CSiO4 (F-43m)
functional: SevenNet-0 (machine-learned potential)
longitudinal speed of sound in a polycrystal: 11.63 km/s
transverse speed of sound in a polycrystal: 5.636 km/s
elastic Debye temperature: 788.4 K

Ge1 Mg1 N2 (#156), +1% biaxial (0001) strain at constant perpendicular cell length
functional: GGA-PBE
theoretical band gap: 0.00 eV
observed: Ge1 Mg1 N2 (Pna21): band gap 4.28 eV (film, optical transmittance)